## triclinic PbBi3Ge5O14(AsO4) [P1, No. 1]
r2SCANh results
theoretical bandgap energy: 4.1 eV

## rhombohedral NaNbN2 [R32, No. 155]
HSE06 results
theoretical bandgap energy: 2.5 eV

## monoclinic ZnBePN3 [Cc, No. 9]
HSE06 results
theoretical bandgap energy: 5.7 eV

## spinel MgSc2Se4 [Fd-3m]
HSE06 results
theoretical bandgap energy: 2.0 eV
measured: band gap 2.3 eV (powder, optical absorption)